Q: What does r2SCAN give for Lu2H2TeSe (P3m1)?
A: The calculated smallest direct gap is 2.01 eV.

Experimentally, BaTeO3 (P21/m) has a smallest direct gap of 3.8 eV (powder, diffuse reflectance).
Q: What does PBE give for monoclinic BaTeO3 (P2_1/m)?
A: The calculated smallest direct gap is 2.73 eV.

Task: estimate the HSE06 result for tetragonal InI (P4/nmm).
Answer: calculated smallest direct gap 1.47 eV

Q: What does HSE06 give for tetragonal NaTl3Se4 (P4/mcc)?
A: The calculated smallest direct gap is 1.71 eV.

Experimentally, NaSbS2 (alloy, Fm-3m) has a smallest direct gap of 2.0 eV (film, optical absorption).
Q: What does HSE06 give for monoclinic NaSbS2 (Cc)?
A: The calculated smallest direct gap is 1.50 eV.

Task: estimate the r2SCAN+U result for orthorhombic KMnO4 (Pnma) (spin polarisation off).
Answer: calculated smallest direct gap 2.28 eV

Q: What does HSE06 give for monoclinic LuHf2TaO8 (P2)?
A: The calculated smallest direct gap is 5.93 eV.

Q: What does HSE06 give for tetragonal Tl2TiBr6 (I4/m)?
A: The calculated smallest direct gap is 2.49 eV.

Q: What does HSE06+D3 give for BiGaO3 (Pc)?
A: The calculated smallest direct gap is 4.13 eV, the calculated band-gap energy (incl. SOC) is 3.29 eV, the theoretical density is 8.62 g/cm³ and the formation energy ΔE_cp relative to the most competing phases is 21 meV per atom.

Q: What does PBE give for tetragonal CsPb2F5 (I4/mcm)?
A: The calculated smallest direct gap is 4.12 eV.

Q: What does r2SCAN+rVV10 give for triclinic Ti2N2BrF (P-1)?
A: The calculated smallest direct gap is 0.93 eV.

Q: What does r2SCANh give for rhombohedral LuBiO3 (R-3)?
A: The calculated smallest direct gap is 4.35 eV and the theoretical density is 8.31 g/cm³.

When MgH2 (tetragonal, P42/mnm) is measured, the density is 1.45 g/cm³ (298 K).
Q: What does r2SCANh give for gamma-MgH2 (Pbcn)?
A: The calculated smallest direct gap is 5.05 eV, the theoretical density is 1.48 g/cm³ and the formation energy ΔE_cp relative to the most competing phases is -272 meV per atom.

Q: What does HSEsol give for rhombohedral Tl4CdF6 (R-3)?
A: The calculated smallest direct gap is 4.58 eV, the theoretical density is 7.48 g/cm³ and the formation energy ΔE_cp relative to the most competing phases is 26 meV per atom.

Q: What does HSEsol give for Zn4SbPI2 (I-4)?
A: The calculated smallest direct gap is 2.26 eV, the calculated band-gap energy (incl. SOC) is 2.04 eV, the theoretical density is 5.01 g/cm³ and the formation energy ΔE_cp relative to the most competing phases is 23 meV per atom.

Task: estimate the r2SCAN+U result for K3Cu2Mn2F12 (P2).
Answer: calculated smallest direct gap 0.93 eV